{"compound": "RbCrF₆", "space_group": "R3̄, no. 148", "method": "r²SCAN+rVV10", "mass density [g/cm³]": 3.67, "signed distance to the hull of all other phases (positive above) [meV/atom]": -44, "cohesive energy [eV/atom]": 3.98}
{"compound": "Ba₃Si₄P₆", "space_group": "P2₁/m, no. 11", "method": "r2SCAN", "mass density [g/cm³]": 3.72, "signed distance to the hull of all other phases (positive above) [meV/atom]": -1, "cohesive energy [eV/atom]": 4.29}
{"compound": "Y₈Sc₇InO₂₄", "space_group": "P1̄, no. 2", "system": "(203̄)-oriented surface", "method": "r2SCAN", "γ_surf [J/m²]": 1.39}
{"compound": "FeNi₄Zn₃", "space_group": "P4/mmm, no. 123", "method": "r2SCAN", "remark": "the magnetic order is undecided", "magnetization M [μB/atom]": 0.00}
{"compound": "LaNbO4", "space_group": "P21/c", "method": "r2SCAN", "G [GPa]": 46, "Young's modulus E [GPa]": 119}
{"compound": "wolframite-type ScTaO₄", "space_group": "P2/c, no. 13", "system": "ion: H, by: interstitial, directions: 1", "method": "a search for hops corrected in HSE06 (with a learned potential, which alone relaxed some or all structures)", "HSE06 diffusion barrier for interstitial hydrogen along the most favourable path [eV]": 0.85}
{"compound": "Gd₂Os", "space_group": "Pnma, no. 62", "system": "(100)-oriented surface", "method": "r²SCAN+rVV10", "remark": "perhaps lowered by a distortion", "γ_surf [J/m²]": 1.18}
{"compound": "Ti₃Ni₂Zn₃", "space_group": "P4/mmm, no. 123", "method": "r2SCAN", "mean surface energy of the equilibrium morphology [J/m²]": 1.53, "Wulff area fraction of the main facet family [%]": 34, "equilibrium morphology flatness": 1.231, "particle elongation (Gibbs–Wulff construction)": 1, "Wulff shape sphericity Ψ": 0.92, "nanoparticle formation energy (size 5 nm) [eV/atom]": -0.079}
{"compound": "Tl₂Ti₄O₉", "space_group": "C2/m, no. 12", "method": "r²SCAN+rVV10", "mean atomic volume [Å³/atom]": 13.7, "measured": "volume 13.78 Å³/atom (diffraction)"}
{"compound": "Ba₂PrSbO₆", "space_group": "R3̄, no. 148", "system": "(112̄0)-oriented surface, on: anion", "method": "r2SCAN", "H adsorption energy at an anion site [eV]": -0.59}
{"compound": "La₆Rh₃Au", "space_group": "Amm2, no. 38", "system": "(100)-oriented surface", "method": "r2SCAN", "γ_surf [J/m²]": 0.63}
{"compound": "MgZn2S3", "space_group": "Cc", "method": "r2SCAN", "mean atomic volume [Å³/atom]": 20.6}
{"compound": "Cs₄TlBi₃", "space_group": "P2₁/c, no. 14", "method": "r²SCAN+rVV10", "mean atomic volume [Å³/atom]": 44.5}
{"compound": "Te₂O₅", "space_group": "P2₁, no. 4", "method": "derived from HSE06, and from the study of self-trapping (r²SCAN, with the carrier's self-interaction removed), with any spin-orbit correction", "calculated bandgap with any SOC correction, minus the depth of the hole polaron level [eV]": 1.52}
{"compound": "Hf₂ZrN₄", "space_group": "Fd3̄m, no. 227", "method": "r2SCAN", "incompressibility [GPa]": 225}
{"compound": "SnSb₂Te₄", "space_group": "R3̄m, no. 166", "method": "vdW-DF-cx", "formation energy per atom [eV/atom]": -0.16, "measured": "formation enthalpy -140.4 kJ/mol (298 K, EMF)"}
{"compound": "Sb₁₇S₂₇", "space_group": "P1, no. 1", "method": "r2SCAN", "formation energy per atom [eV/atom]": -0.23}
{"compound": "Ba₇Ca₂Mn₃V₂O₂₀", "space_group": "R3̄m, no. 166", "method": "r²SCAN+U", "mean atomic volume [Å³/atom]": 14.9}
{"compound": "K₂Ti₂O₅", "space_group": "C2/m, no. 12", "method": "HSE06", "formation energy per atom [eV/atom]": -2.78}
{"compound": "ZrOTe", "space_group": "P4/nmm, no. 129", "method": "r²SCAN+rVV10", "remark": "no self-trapped carrier was found", "self-trapping energy EST of a hole [eV]": 0.00}
{"compound": "Ba₆Pt₃Bi", "space_group": "P2₁/m, no. 11", "method": "r²SCAN+rVV10", "incompressibility [GPa]": 30}
{"compound": "Zr₄PtGa", "space_group": "P4/mcc, no. 124", "system": "(111)-oriented surface", "method": "r2SCAN", "electron work function [eV]": 3.83}
{"compound": "Sc₃RhO", "space_group": "Cmcm, no. 63", "system": "chlorine interstitial (Clᵢ)", "method": "r2SCAN", "remark": "with one O atom pushed out of its site", "excess volume of the cell with one added Cl atom over the pristine cell [Å3]": 28.2}
{"compound": "ZrHg₇As₁₆", "space_group": "C2, no. 5", "method": "r²SCAN+rVV10", "mass density [g/cm³]": 7.79, "signed distance to the hull of all other phases (positive above) [meV/atom]": 182, "cohesive energy [eV/atom]": 2.45, "Fermi-level density of states [per eV per atom]": 0.31}
{"compound": "NbPd₆Cd", "space_group": "P4/mmm, no. 123", "method": "r2SCAN", "incompressibility [GPa]": 176}
{"compound": "LaPb₂Bi₂", "space_group": "Cmcm, no. 63", "method": "r²SCAN+rVV10", "formation energy per atom [eV/atom]": -0.51}
{"compound": "LiAu₃Ga₃", "space_group": "R3̄, no. 148", "method": "r2SCAN", "mass density [g/cm³]": 10.53, "signed distance to the hull of all other phases (positive above) [meV/atom]": 0, "cohesive energy [eV/atom]": 3.25, "Fermi-level density of states [per eV per atom]": 0.25}
{"compound": "Y₇BeIn₈Te₁₆", "space_group": "R3̄m, no. 166", "system": "element: Be", "method": "a learned potential, harmonic, on a structure that the potential relaxed and DFT didn't", "frequency of the softest zone-centre optic mode with a machine-learning interatomic potential (negative when imaginary) [cm-1]": -163, "MLIP highest zone-center phonon frequency without the non-analytical correction [cm-1]": 194, "lowest phonon frequency at cell-doubling wavevectors from a machine-learning potential (negative if imaginary) [cm-1]": -164, "largest imaginary phonon frequency from a machine-learning potential (given as negative, 0 if none) [cm-1]": -164, "highest phonon wavenumber calculated with a machine-learning force field [cm-1]": 194}
{"compound": "ErAgS2", "space_group": "I41md", "method": "r²SCAN+rVV10", "remark": "4f levels left out", "calculated bandgap energy [eV]": 1.29}
{"compound": "HfTiN", "space_group": "P3̄m1, no. 164", "system": "(101̄4)-oriented surface", "method": "r2SCAN", "electron work function [eV]": 3.67}
{"compound": "La₂Hf₂O₇ pyrochlore", "system": "neutral vacancy on the hafnium sublattice (VHf), Hf-rich growth conditions", "method": "r2SCAN", "E_form [eV]": 16.27}
{"compound": "ScMgIr2", "space_group": "P4/mmm", "method": "r2SCAN", "incompressibility [GPa]": 168}